{"compound": "thortveitite-type In2Ge2O7", "space_group": "C2/m", "system": "+4.5% shear strain between [001] and [010]", "method": "r²SCAN-L", "calculated lowest direct band-gap energy E_dir [eV]": 2.210, "expt.": "unstrained In2Ge2O7 (C2/m): band gap 4.43 eV"}
{"compound": "2H-copper aluminum dioxide", "space_group": "P6_3/mmc", "method": "DFT (PBEsol)", "calculated lowest direct band-gap energy E_dir [eV]": 2.533}
{"compound": "WAlO4", "space_group": "C2/m", "system": "(100) in-plane biaxial strain of +2%", "method": "DD-r²SCANH", "calculated lowest direct band-gap energy E_dir [eV]": 2.719}
{"compound": "CaPb3Ge2O8", "space_group": "C2", "system": "-0.5% uniaxial deformation along [010]", "method": "HSE06 hybrid DFT", "calculated lowest direct band-gap energy E_dir [eV]": 4.115, "harmonic mean of the directional hole effective masses [m_e]": 1.511, "total energy per atom referenced to zero strain [meV/atom]": 0.116, "applied uniaxial stress (σ > 0 for tension) [GPa]": -0.483}
{"compound": "Li2HgSnSSe3", "space_group": "Cm", "method": "PBEsol0", "calculated lowest direct band-gap energy E_dir [eV]": 2.405}
{"compound": "Ag2CdSiSe3Te", "space_group": "Cm", "system": "at 0.5 GPa", "method": "r²SCAN0", "calculated lowest direct band-gap energy E_dir [eV]": 2.144}
{"compound": "GeBr4", "space_group": "I-42m", "system": "at 6 GPa", "method": "r²SCAN+D3(BJ)", "calculated lowest direct band-gap energy E_dir [eV]": 2.859}
{"compound": "Zn4P6N12O", "space_group": "I-43m", "method": "HSE06 hybrid DFT", "calculated lowest direct band-gap energy E_dir [eV]": 4.670}
{"compound": "orthorhombic lanthanum orthotantalate", "system": "+1.5% uniaxial deformation along [100]", "method": "DFT (PBEsol)", "calculated lowest direct band-gap energy E_dir [eV]": 3.255}
{"compound": "C2H6Mg", "space_group": "P2_1/c", "system": "fixed C2H6Zn cell", "method": "evGW0@r²SCAN", "calculated lowest direct band-gap energy E_dir [eV]": 5.182}
{"compound": "C6H8As2O4S", "space_group": "P2_1/m", "method": "HSE06+D3", "remark": "doubtful: two programs disagree under rVV10", "calculated lowest direct band-gap energy E_dir [eV]": 1.899}
{"compound": "C2H7N3O2", "space_group": "P-1", "system": "at 2 GPa", "method": "HSE06+D3", "calculated lowest direct band-gap energy E_dir [eV]": 5.098}
{"compound": "C4H15B11Br6Ge", "space_group": "P-1", "method": "HSE06+D3", "calculated lowest direct band-gap energy E_dir [eV]": 4.954}
{"compound": "Cu3AgZn2Si2Te8", "space_group": "C2", "system": "(010) in-plane biaxial strain of +1%", "method": "ωB97X", "calculated lowest direct band-gap energy E_dir [eV]": 5.138, "median energy of optical transitions [eV]": 9.053}
{"compound": "CBrN", "space_group": "Pmmn", "system": "+1.6% biaxial strain in the (010) plane, other dimensions held", "method": "PBEsol+D3(BJ)", "calculated lowest direct band-gap energy E_dir [eV]": 5.536}
{"compound": "Nb2MoO8", "space_group": "Cmm2", "method": "mBJ", "calculated lowest direct band-gap energy E_dir [eV]": 2.330}
{"compound": "TeO3", "space_group": "R-3c", "method": "GLLB-SC", "calculated lowest direct band-gap energy E_dir [eV]": 3.135}
{"compound": "antipolar orthorhombic zirconium(IV) oxide", "system": "(001) in-plane biaxial strain of +1.6%", "method": "HSE06 hybrid DFT", "calculated lowest direct band-gap energy E_dir [eV]": 5.412, "expt.": "unstrained ZrO2 (monoclinic, P21/c): smallest direct gap 5.3 eV (electron energy loss spectroscopy)"}
{"compound": "C46H26Br6N8O12", "space_group": "P-1", "system": "at 3 GPa", "method": "r²SCAN0", "calculated lowest direct band-gap energy E_dir [eV]": 3.017}
{"compound": "RbSeO4", "space_group": "P-1", "system": "on the lattice of KSeO4", "method": "HSE06 hybrid DFT", "calculated lowest direct band-gap energy E_dir [eV]": 5.534}
{"compound": "PdTe2Br6", "space_group": "P-1", "system": "at 2 GPa", "method": "HSE06+D3(BJ)", "calculated lowest direct band-gap energy E_dir [eV]": 2.074, "harmonic mean of the directional hole effective masses [m_e]": 0.809}
{"compound": "C5H13N3O3", "space_group": "P-1", "system": "(001) in-plane biaxial strain of -1%", "method": "r²SCAN0", "calculated lowest direct band-gap energy E_dir [eV]": 6.835}
{"compound": "Li3AgLu4Se8", "space_group": "P-3m1", "method": "HSE06 hybrid DFT", "calculated lowest direct band-gap energy E_dir [eV]": 2.034}
{"compound": "LaGeNbO6", "space_group": "P-31c", "method": "HSE06 hybrid DFT", "calculated lowest direct band-gap energy E_dir [eV]": 4.771, "Hill shear modulus [GPa]": 60.12, "isotropic Young's modulus in the Voigt–Reuss–Hill (VRH) scheme [GPa]": 159.7, "elastic stiffness c11 [GPa]": 287.9, "elastic stiffness c12 [GPa]": 141.2, "elastic stiffness c13 [GPa]": 99.24}
{"compound": "AgLiWO4", "space_group": "I-4", "system": "fixed NaLiWO4 cell", "method": "PBE0", "calculated lowest direct band-gap energy E_dir [eV]": 5.767}
{"compound": "CsPdO6Br", "space_group": "P312", "system": "(11-20) in-plane biaxial strain of +0.75%", "method": "HSE06 hybrid DFT", "calculated lowest direct band-gap energy E_dir [eV]": 3.235, "total energy per atom referenced to zero strain [meV/atom]": 0.431, "average in-plane stress (tensile positive) [GPa]": 0.792}
{"compound": "ordered In0.75Ga0.25S", "space_group": "Cm", "method": "TASK", "calculated lowest direct band-gap energy E_dir [eV]": 2.026}
{"compound": "AcLaTl2Te3Se", "space_group": "C2/m", "system": "-0.5% biaxial strain in the (001) plane", "method": "PBE0", "calculated lowest direct band-gap energy E_dir [eV]": 2.636}
{"compound": "ordered Mg0.5Cd0.5S", "space_group": "P3m1", "system": "(10-10) in-plane biaxial strain of +1%", "method": "GLLB-SC", "calculated lowest direct band-gap energy E_dir [eV]": 3.529}
{"compound": "SnGeSi8", "space_group": "Imm2", "system": "+1% uniaxial strain along [001]", "method": "GFN1-xTB (tight binding)", "calculated lowest direct band-gap energy E_dir [eV]": 0.243}
{"compound": "ordered BeCl1.5I0.5", "space_group": "Cm", "method": "revM11", "calculated lowest direct band-gap energy E_dir [eV]": 10.63}
{"compound": "ordered chalcopyrite zinc tin diphosphide", "method": "HSE06 hybrid DFT", "calculated lowest direct band-gap energy E_dir [eV]": 1.727, "expt.": "band gap 1.66 eV"}